Simulation summary

DFT-r2SCAN run on ZnSi2C2 in R-3m finished: volume per atom = 12.5 Å³ per atom
DFT-r2SCAN run on Cu13Al2SnS16 in Pmm2 finished: magnetic moment per atom = 0.00 μB/atom
r2SCAN+rVV10 run on Sm6Bi2O7 in P-4m2 (remark: 4f moments left out) finished: magnetic moment per atom = 0.00 μB/atom
DFT-r2SCAN run on MgCu2Sn(10-12) in P6_3/mmc finished: surface energy = 0.77 J/m²
DFT-r2SCAN run on MgTi4O3 in R-3m finished: spectral width of the hyperbolic region = 0.15 eV, C* (CIE L*C*h) = 8, L* colour parameter = 73, a* (+ red, − green) = 0.00, yellowness (b*) = 8, minimum plasma energy over polarizations = 0.56 eV
r2SCAN+rVV10 run on In2TeSe4 in C2/m finished: E_f = -0.47 eV/atom
phonons at Γ and the response to a field (r2SCAN+rVV10) run on W5MoTe12 in P-62m, temperature: 900, bands: hse06, carriers: electrons, doping: 19 finished: static dielectric constant ε_s (AMSET input) = 15.4, effective polar optical phonon energy = 28 meV
r2SCAN+rVV10 run on ScAsSe3 in Pnma finished: volume per atom = 24.8 Å³ per atom
Boltzmann equation in r2SCAN run on Na3HTe in Pnma finished: Wigner coherence term as a fraction of the total lattice thermal conductivity at room temperature (r2SCAN, Boltzmann transport) = 26.00 %, κ_L anisotropy (max/min) at room temperature from the r²SCAN phonon BTE = 1.86, lattice thermal conductivity along the least conductive direction at room temperature (BTE, r2SCAN) = 0.56 W/(m K), mean phonon Γ/ω at room temperature (r2SCAN BTE) = 6.70 %, lattice thermal conductivity (κ_xx + κ_yy + κ_zz)/3 at room temperature (r2SCAN, BTE) = 0.74 W/(m K)
r2SCAN+U run on Gd2CuTiO6 in Pmc21 (remark: the magnetic order is undecided) finished: largest atomic magnetic moment = 6.86 Bohr magnetons, magnetic polarization J = 0.03 T, E(lowest non-FM order) − E(FM) = -6 meV per magnetic atom
Boltzmann equation in r2SCAN+U run on SmBiV2W2O12 in P21 finished: off-diagonal share of the phonon thermal conductivity at room temperature in an r2SCAN+U BTE calculation = 18.87 %, mean fractional phonon linewidth ⟨Γ/ω⟩ at room temperature from r²SCAN+U = 2.3 %
Ziman's formula (on r2SCAN's electron-phonon coupling, with PBEsol's spin-orbit correction) run on NaSc2Te4 in P2/m, spin-orbit: if heavy finished: phonon-limited TCR at room temperature (r2SCAN, including any SOC correction) = 0.349 % per K
DFT-HSE06 run on ZnRuS4 in P2_1/c finished: calculated VBM–CBM gap = 1.38 eV
r2SCAN+rVV10 run on Pt2Ag(01-14) in P-3m1 finished: surface energy = 2.00 J/m²
a Pourbaix diagram (r2SCAN+rVV10, with tabulated energies of ions and oxides) run on PbLuMn2Te8 in P4mm, pH: 7 finished: Gibbs free energy relative to the stable Pourbaix phases at 1.23 V and pH 7 = 3.72 eV/atom, atomic fraction lost to dissolution or gas evolution at pH 7 and 1.23 V (excluding O and H) = 62 %, volume of O-bearing solid corrosion products normalized to the volume of material consumed (pH 7, 1.23 V) = 0.4
DFT-r2SCAN run on Rh7Ag2In8 in I4/mmm finished: density = 10.72 g/cm³, formation energy ΔE_cp relative to the most competing phases = 31 meV/atom, crystal binding energy relative to isolated atoms = 4.11 eV/atom, density of states at the Fermi level = 0.39 per eV per atom
DFT-HSE06 run on RbGaSi7P2 in P2_1/c finished: calculated VBM–CBM gap = 1.36 eV
r2SCAN+rVV10 run on FeTlAlH6(110) in C2/m, non-spin-polarized finished: surface energy = 0.15 J/m²
an optimally tuned hybrid (PBE-based) run on V2O5 in P4 finished: calculated E_g,dir − E_g,fund (OT hybrid functional) = 0.02 eV, tuned short-range exact-exchange mixing parameter = 17.8 %, Wannier function spread (tuning orbital) = 1.11 Å²
r2SCAN+rVV10 run on Sr6BiS2ClF10(001) in I4mm finished: surface energy = 0.22 J/m²
r2SCAN+U run on samarium vanadate in P2_1/c, temperature: 300 finished: largest eigenvalue of κ_lat (r2SCAN+U, phonon BTE, T = 300 K) = 2.57 W/(m K), average lattice thermal conductivity of the isotopically pure crystal at room temperature (BTE, r2SCAN+U) = 2.34 W/(m K), 4-phonon to total scattering rate ratio τ_4ph⁻¹/τ_tot⁻¹ for heat-carrying modes (phonon BTE, r2SCAN+U, 300 K) = 9.2 %, MFP above which phonons contribute half of κ_L at room temperature from the Boltzmann transport equation with r²SCAN+U = 10.1 nm, r2SCAN+U phonon thermal conductivity in the a direction at room temperature from Boltzmann transport theory = 2.10 W/(m K), κ_lat,b (300 K, BTE, r²SCAN+U) = 2.33 W/(m K)
r2SCAN+rVV10 run on TlGeTe2 in I4/mcm finished: magnetic moment per atom = 0.00 μB/atom
DFT-r2SCAN run on Mg2ThSiN4 in P3121 finished: density = 5.86 g/cm³, formation energy ΔE_cp relative to the most competing phases = 134 meV/atom, crystal binding energy relative to isolated atoms = 5.43 eV/atom
r2SCAN+U run on TaVO5 in P2_1/c finished: electronic contribution to the dielectric constant = 4.44